Calculated properties

GGA-PBEsol predicts that tetragonal FeCoNi (space group I4mm, no. 107) (at p = 12 GPa) has a density of states at the Fermi level of 1.192 states/eV per atom, an average electron speed at the Fermi level of 2.584 10⁵ m/s, a spin polarization near EF of -68.10 % and a highest spin magnetic moment among all atomic sites of 2.476 μ_B.
GGA-PBE predicts that Cs2Ge2Cl3Br3 (space group P-4m2) (at 1 GPa) has a calculated electronic band gap of 0.71 eV.
WC gives orthorhombic AsNbO4 (space group Cmcm, no. 63) a directionally averaged hole effective mass (harmonic mean) of 0.459 m_e.
GGA-PBE gives rhombohedral MgZnO2 (space group R3m, no. 160) (uniaxial [11-20] strain of +1.2%) an ε(0) of 7.9.
GGA-PBE gives hexagonal HfCrN2 (space group P-6m2, no. 187) a net spin moment of 0.48 μB/atom.
GGA-PBEsol gives tetragonal TaNbC2 (space group P4/mmm, no. 123) ((110) in-plane biaxial strain of +1%) a mean atomic volume of 11.2 Å³/atom.
LAK gives orthorhombic LiAgCu (space group Imma, no. 74) a near-Fermi-level density of states (DOS, window half-width ≈ 0.2 eV) of 0.302 states/eV per atom.
GGA-PBEsol gives WC (space group P63/mmc) (at 10 GPa) a near-Fermi-level density of states (DOS, window half-width ≈ 0.2 eV) of 0.269 states/eV per atom.
GGA-PBEsol gives a sheet of CdI2 a unit-cell parameter a of 4.224 Å, an average nearest-neighbour interatomic distance of 2.976 Å, a thickness between the outermost atoms of 3.412 Å, a shortest I–neighbor distance in the first coordination shell of 2.976 Å and a distance from I to its farthest first-shell neighbor of 2.976 Å.
BLYP predicts that tetragonal RbCd2AsSe (space group I-4m2, no. 119) has a mean atomic volume of 37.6 Å³/atom.
GGA-PBE predicts that monoclinic InGaTeSe (space group P2/m, no. 10) (uniaxial [001] strain of -0.8%) has a near-Fermi-level density of states (DOS, window half-width ≈ 0.4 eV) of 0.391 states/eV per atom, an energy difference ΔE with respect to the unstrained lattice of 0.256 meV atom⁻¹ and an axial stress under uniaxial loading (tensile positive) of -0.245 GPa.
SevenNet-0 (machine-learned potential) predicts that TiGe (space group P63/mmc) has a mean atomic volume of 22.3 Å³/atom.
GGA-PBE predicts that monoclinic Mn2FeAs3 (space group Pm, no. 6) has a formation energy per atom of -0.23 eV/atom.
GGA-PBE gives Ba4SrZr5O15 (space group Cmmm) (+1.5% biaxial strain in the (001) plane) a unit-cell parameter a of 6.054 Å, a unit cell dimension b of 30.25 Å, a unit-cell edge length c of 4.184 Å, a D_calc of 5.777 g/cm³, an average nearest-neighbour interatomic distance of 2.289 Å and a shortest Zr–neighbor distance in the first coordination shell of 2.092 Å.
MACE-MPA-0 (machine-learned potential) predicts that TaNbO5 (space group P1) (P1 order with 67% unlike pairs) has a ΔE vs. Pm order of -0.684 meV atom⁻¹.
LDA (VWN) gives trigonal HfSnTe4 (space group P-3m1, no. 164) a near-Fermi-level density of states (DOS, window half-width ≈ 0.2 eV) of 0.376 states/eV per atom.
PBE+D3(BJ) predicts that rhombohedral niobium(IV) oxide (NbO2) (space group R-3m, no. 166) has a mean atomic volume of 11.8 Å³/atom. As measured, NbO2 (I41/a) has a volume of 11.72 Å³/atom (diffraction).
PBE+D3(BJ) predicts that trigonal GaB3N3P (space group P3m1, no. 156) has a calculated Eg (direct) of 0.883 eV.
r2SCAN meta-GGA gives Ta2O5 (space group Pmm2) (-0.5% uniaxial strain along [001]) a calculated Eg (direct) of 3.123 eV. As measured, unstrained Ta2O5 (Amm2) has a band gap of 4.0 eV (powder, diffuse reflectance).
GGA-PBE gives rhombohedral Mg3Zn4O7 (space group R3m, no. 160) (R3m ordering, 29% unlike pairs) a directionally averaged hole effective mass (harmonic mean) of 0.832 m_e.
PET-OMat-S (machine-learned potential) predicts that Mg3ZnSe4 (space group P-43m) has a formation energy per atom of -1.11 eV/atom.
vdW-DF-C09 gives trigonal YAl2Si2 (space group P-3m1, no. 164) a mean atomic volume of 19.9 Å³/atom. As measured, YAl2Si2 (P-3m1) has a volume of 20.06 Å³/atom (diffraction).
GGA-PBE gives InGa2AlP4 (space group Cm) (+2% biaxial strain in the (010) plane) an energy difference ΔE with respect to the unstrained lattice of 8.290 meV atom⁻¹ and a mean in-plane stress σ∥ (positive = tensile) of 3.010 GPa.
r2SCAN meta-GGA predicts that orthorhombic diniobium pentoxide (Nb2O5) (space group Pmmn, no. 59) has an energy difference ΔE with respect to the I4/mmm phase of -156.9 meV atom⁻¹.
GGA-PBEsol gives orthorhombic Cs2SnGeBr3Cl3 (space group Pmmm, no. 47) ((001) in-plane biaxial strain of +3%) a unit-cell parameter a of 5.642 Å, a unit cell dimension b of 5.803 Å, a unit-cell edge length c of 10.59 Å, a D_calc of 3.849 g/cm³, an average nearest-neighbour interatomic distance of 2.953 Å and a shortest Cl–neighbor distance in the first coordination shell of 2.558 Å.
GGA-PBE predicts that a sheet of Sn2GeMgO4 (remark: doubtful) has an ionisation energy of 4.58 eV.
HSE06 hybrid DFT gives ScInGa2O6 (space group P-3m1) a calculated electronic band gap of 3.81 eV.
PBE+D3(BJ) predicts that rhombohedral Hf2ZrS6 (space group R-3, no. 148) (remark: without LO-TO splitting) has a highest optical phonon frequency at Γ of 330 cm⁻¹.
PET-OMAD-S (machine-learned potential) gives orthorhombic SnGeN2 (space group Ima2, no. 46) a mean atomic volume of 13.8 Å³/atom.
PET-OMat-S+D3(BJ) (machine-learned potential) gives trigonal Al4TeSe2S (space group P3m1, no. 156) (remark: without LO-TO splitting) a highest optical phonon frequency at Γ of 458 cm⁻¹.
PBEsol+U gives Ag2Cu2TeO6 (space group C2/m) (on the lattice of Na2Cu2TeO6) a highest spin magnetic moment among all atomic sites of 0.686 μ_B.
BLYP predicts that tetragonal Ca2MgNiO6 (space group P4/mmm, no. 123) (remark: doubtful: it includes the strain energy of another functional's geometry) has a formation energy per atom of -1.90 eV/atom.